{"formula": "MgGa2", "sg": "P63/mmc, hexagonal", "xc": "r2SCAN", "lattice parameter a [Å]": 4.283, "c-axis length [Å]": 6.934, "experiment": "a = 4.343, c = 6.982 Å (diffraction)"}
{"formula": "tetragonal BaTiO3", "case": "substitutional Mo impurity at the Ti site", "xc": "r2SCAN with HSE06 band edges + a polaron self-interaction correction", "remark": "the perfect host is probably unstable at 0 K", "zero-phonon line for hole capture in charge state +1 [eV]": 2.46, "d_FC (hole capture, initial charge state +1) [eV]": 0.87, "mean phonon energy ħω for hole capture at q = +1 [meV]": 77, "lower limit of the Huang-Rhys parameter for hole capture at q = +1": 11.4, "classical nonradiative hole-trapping barrier (defect charge +1 before capture) [eV]": 0.73, "free-to-bound emission linewidth at 300 K (hole capture in charge state +1) [eV]": 0.64}